Simulation summary

When Cs2AgSbBr6 double perovskite (#225) ((001)-plane biaxial strain: -2%) is calculated with PET-OMat-S (machine-learned potential), the volume is 36 Å³/atom.
We ran DFT-PBEsol on hexagonal MoB2 (#194) ((11-20)-plane biaxial strain: +3%) and found that its volume is 10 Å³/atom. Experimentally, unstrained MoB2 (P6/mmm) has a volume of 8.27 Å³/atom (diffraction).
We ran DFT-PBEsol on Y3Au3Sb4 (I-43d) (+2.4% biaxial strain in the (001) plane) and found that its volume is 24 Å³/atom. Experiment gives unstrained Y3Au3Sb4 (I-43d) a volume of 23.66 Å³/atom (diffraction).
We ran DFT-PBEsol on orthorhombic ordered Si0.5Ge0.5 (#44) (-1.6% [100] uniaxial strain) and found that its volume is 21 Å³/atom.
We ran PBE+D3(BJ) on W2Mo2SSe7 (P3m1) (-0.8% biaxial strain in the (0001) plane) and found that its volume is 19 Å³/atom.
We ran MACE-MPA-0 (machine-learned potential) on ZrS2 (Pca21) and found that its volume is 20 Å³/atom.
We ran EAM (force field) on hcp Cu ((0001)-plane biaxial strain: +1%) and found that its volume is 12 Å³/atom. In experiments on unstrained Cu (Fm-3m), the volume is 11.83 Å³/atom (diffraction).
We ran DFT (r2SCAN) on cubic Na3Bi and found that its volume is 28 Å³/atom.
We ran PET-OMat-S+D3(BJ) (machine-learned potential) on ilmenite-type MgSnO3 (R-3) (at 3 GPa) and found that its volume is 11 Å³/atom.
When wurtzite LiF (P63mc) (-1% biaxial strain in the (0001) plane) is calculated with PET-OMAD-S (machine-learned potential), the volume is 10 Å³/atom. In experiments on unstrained LiF (Fm-3m), the volume is 8.17 Å³/atom (diffraction).
When rhombohedral Ag2Mn3VO8 (#166) is calculated with PET-OMat-S (machine-learned potential), the volume is 12 Å³/atom.
We ran DFT-PBEsol on rhombohedral PbSi7 (#160) and found that its volume is 22 Å³/atom.
When V5B2Si (I4/mcm) is calculated with DFT (r2SCAN), the volume is 11 Å³/atom. As measured, V5B2Si (I4/mcm) has a volume of 11.38 Å³/atom (diffraction).
We ran AM05 on wurtzite InSb (P63mc) and found that its volume is 35 Å³/atom. In the lab, InSb (F-43m) shows a volume of 33.85 Å³/atom (diffraction).
We ran DFT (r2SCAN) on orthorhombic VWO5 (#38) and found that its volume is 12 Å³/atom.
We ran PET-OMAD-S+D3(BJ) (machine-learned potential) on hexagonal ordered In0.5Ga0.5S (#187) (-0.75% [1-100] uniaxial strain) and found that its volume is 22 Å³/atom.